1. Si6C5Ge (space group Cm), -0.5% biaxial strain in the (001) plane: PET-OMAD-S (machine-learned potential) volume 11.6 Å3/atom
2. L12 Pt3In (space group Pm-3m), +1.6% biaxial strain in the (111) plane: DFT (PBEsol) volume 16.2 Å3/atom; vs lab value: unstrained Pt3In (Pm-3m): volume = 15.86 Å³/atom (diffraction)
3. GeSi3O8 (space group Immm), +0.75% biaxial strain in the (001) plane: RPBE+D3 volume 8.6 Å3/atom
4. Ca2Cu (space group Pnma): DFT (PBEsol) volume 29.0 Å3/atom
5. WAsBr (space group No. 187): PBE+D3(BJ) volume 19.5 Å3/atom
6. CdCuO<sub>2</sub> (space group No. 123): DFT-LDA volume 11.0 Å3/atom
7. baddeleyite (ZrO<sub>2</sub>), pressurized to 16 GPa: rigid-ion Morse (force field) volume 11.0 Å3/atom; vs lab value: ZrO2 (P21/c) at ambient pressure: volume = 11.74 Å³/atom (diffraction)
8. Ni2Ge (space group Pnma), -2.25% biaxial strain in the (001) plane: PET-MAD-S 1.6 (machine-learned potential) volume 11.3 Å3/atom
9. GaB5N3P3 (space group P-6m2), at 1 GPa: rev-vdW-DF2 volume 12.8 Å3/atom
10. MgZn5O6 (space group P3m1), +1% biaxial strain in the (0001) plane: PET-OMat-S+D3(BJ) (machine-learned potential) volume 12.2 Å3/atom
11. WMoTe4 (space group P-6m2): r2SCAN+rVV10 volume 25.8 Å3/atom
12. MgZnO<sub>2</sub> (space group No. 166), biaxially strained by -4.5% in the (0001) plane: rev-vdW-DF2 volume 9.3 Å3/atom